First-principles data

A15 tungsten (biaxially strained by +1.5% in the (001) plane) was studied in DFT (PBEsol) (remark: without LO-TO splitting), where its highest optical phonon frequency at Γ equals 253 1/cm.

Within DFT (PBEsol), GaAlO2 in R-3m (+2.4% strain applied along the [1-100] axis) (remark: without LO-TO splitting) is found to have a highest optical phonon frequency at Γ of 689 1/cm.

TlIrTe2 in P-3m1 was studied in LDA+SOC (remark: without LO-TO splitting), where its highest optical phonon frequency at Γ equals 183 1/cm.

Ni2InF8 in C2/m (lattice fixed to that of Pd2InF8) was studied in rVV10 (remark: doubtful; without LO-TO splitting), where its highest optical phonon frequency at Γ equals 532 1/cm.

Within HSE06 hybrid DFT, LuTaSe4 in P2/c (remark: without LO-TO splitting) is found to have a highest optical phonon frequency at Γ of 272 1/cm.

BaGeAs2O8 in C2/m (biaxially strained by +0.5% in the (001) plane) was studied in DFT (PBEsol) (remark: without LO-TO splitting), where its highest optical phonon frequency at Γ equals 894 1/cm.

In4P2AsSb in P3m1 was studied in DFT-LDA (remark: without LO-TO splitting), where its highest optical phonon frequency at Γ equals 319 1/cm.

Within PET-OMAD-S (machine-learned potential), tungsten triselenide in Pm-3m (+2.4% biaxial (001) strain at constant perpendicular cell length) (remark: without LO-TO splitting) is found to have a highest optical phonon frequency at Γ of 239 1/cm.

Within PET-OMAD-S (machine-learned potential), SrAgCuZn in R3m (remark: without LO-TO splitting) is found to have a highest optical phonon frequency at Γ of 194 1/cm.

Within rigid-ion Morse (force field), Sr2ZrTiO6 in C2/m (remark: without LO-TO splitting) is found to have a highest optical phonon frequency at Γ of 914 1/cm.

BaSr2NiSi2O8 in P-3m1 was studied in MACE-MPA-0 (machine-learned potential) (remark: without LO-TO splitting), where its highest optical phonon frequency at Γ equals 942 1/cm.

Within r2SCAN meta-GGA, BiGaO3 in Pcca (+1.5% biaxial (010) strain at constant perpendicular cell length) (remark: without LO-TO splitting) is found to have a highest optical phonon frequency at Γ of 726 1/cm.

Rb2Zn2OSe2 in C2/m (-1% strain applied along the [100] axis) was studied in r2SCAN meta-GGA (remark: without LO-TO splitting), where its highest optical phonon frequency at Γ equals 665 1/cm.

Within DFT (PBEsol), Nb4B2SnSe in P-6m2 (lattice fixed to that of Nb4B2SnS) (remark: without LO-TO splitting) is found to have a highest optical phonon frequency at Γ of 675 1/cm.

Within LC-ωPBE, YScIn2N4 in P4mm (remark: without LO-TO splitting) is found to have a highest optical phonon frequency at Γ of 682 1/cm.

yttrium pentaphosphide in P21/m (-1.6% strain applied along the [010] axis) was studied in HSE06 hybrid DFT (remark: without LO-TO splitting), where its highest optical phonon frequency at Γ equals 529 1/cm.

HfCu2Al in P63/mmc was studied in DFT (PBEsol) (remark: without LO-TO splitting), where its highest optical phonon frequency at Γ equals 335 1/cm.

Within DFT (PBEsol), L12 Fe3Ge (-3% uniaxial deformation along [111], cell otherwise fixed) (remark: without LO-TO splitting) is found to have a highest optical phonon frequency at Γ of 313 1/cm.

Within DFT (PBEsol), SnGeSe4 in P-42c (remark: without LO-TO splitting) is found to have a highest optical phonon frequency at Γ of 301 1/cm.

HgZn3OTe3 in R3m was studied in r2SCAN meta-GGA (remark: without LO-TO splitting), where its highest optical phonon frequency at Γ equals 531 1/cm.

Within r2SCAN+rVV10, SnGeSeTe in Pmn21 (remark: without LO-TO splitting) is found to have a highest optical phonon frequency at Γ of 189 1/cm.

Within r2SCAN meta-GGA, CuAlSi2O6 in R32 (remark: without LO-TO splitting) is found to have a highest optical phonon frequency at Γ of 875 1/cm.

Within AM05, PdAgZn2 in Fm-3m (remark: without LO-TO splitting) is found to have a highest optical phonon frequency at Γ of 211 1/cm.

In3Ga3N4As2 in P3m1 was studied in DFT (PBEsol) (remark: without LO-TO splitting), where its highest optical phonon frequency at Γ equals 610 1/cm.

Within DFT (PBEsol), RuRh3Al4 in P4/mmm (remark: without LO-TO splitting) is found to have a highest optical phonon frequency at Γ of 411 1/cm.

Within rev-vdW-DF2, delta-AuSn (-1% strain applied along the [0001] axis) (remark: without LO-TO splitting) is found to have a highest optical phonon frequency at Γ of 161 1/cm.

Within DFT (PBEsol), Ti3Co2Ir3 in P-62m (remark: without LO-TO splitting) is found to have a highest optical phonon frequency at Γ of 284 1/cm.

Within DFT (PBEsol), RuIn3 in P42/mnm (strained +2.4% in shear between [001] and [110]) (remark: without LO-TO splitting) is found to have a highest optical phonon frequency at Γ of 250 1/cm.

Ga4NAs2Sb in I-42m (at 1.5 GPa) was studied in DFT (PBEsol) (remark: without LO-TO splitting), where its highest optical phonon frequency at Γ equals 538 1/cm.

Within rVV10, W3Te5O in Cm (remark: without LO-TO splitting) is found to have a highest optical phonon frequency at Γ of 468 1/cm.

Within DFT (PBEsol), NbAs2 in C2/m (remark: without LO-TO splitting) is found to have a highest optical phonon frequency at Γ of 294 1/cm. Measurements on NbAs2 (C2/m) find a highest zone-centre phonon of 300 cm⁻¹ (monoclinic, single crystal, 10 K, polarized Raman scattering).

AlGe2Sb in I-42d (biaxially strained by +0.8% in the (001) plane) was studied in CHGNet 0.3.0 (machine-learned potential) (remark: doubtful: it relaxed to a cell whose proportions differ from the given one's by over 8%; without LO-TO splitting), where its highest optical phonon frequency at Γ equals 307 1/cm.